Simulation summary

Mo2N3W (space group P-3m1) | PET-MAD-S 1.6 (machine-learned potential) | enthalpy of formation: -0.45 eV/atom
CaI4Li2 (space group P-42m) | DFT-PBE | hole effective mass (harmonic mean over directions): 1.751 m_0
GaN7Sc5Y (space group Cm), +2.4% biaxial strain parallel to (001) | DFT-PBEsol | strain-induced change in total energy: 15.68 meV/atom | half-trace of the in-plane stress tensor (compression negative): 8.757 GPa
HfNb3S4O4 (space group Cmmm) | MACE-MPA-0 (machine-learned potential) | cell volume per atom: 16.2 Å3/atom
AlBi2FeO6 (space group R3) | DFT (r2SCAN) (remark: not the ground state) | computed band-gap energy: 1.76 eV
FeB-type TiSi (space group Pnma), -0.5% uniaxial strain along [010] | PET-OMat-S (machine-learned potential) | cell volume per atom: 14.9 Å3/atom
Hf3Zr2CN4 (space group Immm), +1.2% biaxial strain in the (001) plane | DFT-PBEsol | computed band-gap energy: 0.00 eV
ordered Sc0.4In0.4Ga0.2N (space group R3m), uniaxial strain ∥ [0001]: +3% | hybrid DFT (HSE06) | computed direct band gap: 2.303 eV
γ-triphosphorus pentanitride (space group Imm2), -3.6% biaxial (001) strain at constant perpendicular cell length | rSCAN | conduction-band effective mass: 1.26 m_0
CdZr2 (space group I4/mmm) | PET-OMAD-S (machine-learned potential) | enthalpy of formation: -0.15 eV/atom
BBe2F2O3Rb (space group R32), -3.6% biaxial (0001) strain at constant perpendicular cell length | PBE0@PBE | computed band-gap energy: 8.72 eV; vs experiment: unstrained BBe2F2O3Rb (R32): optical gap = 8.18 eV (UV absorption edge)
BiPt2SbY2 (space group R3m) | rev-vdW-DF2 | enthalpy of formation: -1.07 eV/atom
4H-zinc sulfide, relaxed from P63mc polymorph 1 | PBE+D3 | cell volume per atom: 19.5 Å3/atom; vs experiment: volume = 19.81 Å³/atom (4-layer polytype, diffraction)
alpha-nickel(II) sulfide (space group P63/mmc), uniaxial strain ∥ [1-100]: +1% | DFT-PBEsol | computed band-gap energy: 0.00 eV; vs experiment: unstrained NiS (hexagonal NiAs-type, low-temperature phase, P63/mmc): band gap = 0.15 eV (single crystal, optical reflectivity)
NbNiSi (space group F-43m) | DFT-PBE | density of states within about 0.2 eV of the Fermi energy: 0.953 states/eV per atom | avg. Fermi velocity vF: 3.057 10⁵ m/s | arithmetic mean of the Voigt and Reuss shear moduli: 70.15 GPa | Young's modulus (Voigt–Reuss–Hill average): 185.8 GPa | elastic stiffness c11: 261.8 GPa | elastic stiffness c12: 133.9 GPa
ordered In0.5Ga0.375Al0.125N (space group P3m1) | MACE-MPA-0 (machine-learned potential) | elastic stiffness c44: 52.16 GPa | ν_VRH: 0.290 | empirically estimated Vickers hardness: 9.299 GPa | longitudinal wave speed cL in a polycrystal: 5.843 km/s | S-wave velocity of the polycrystalline material: 3.180 km/s | Debye temperature from elastic constants: 440.7 K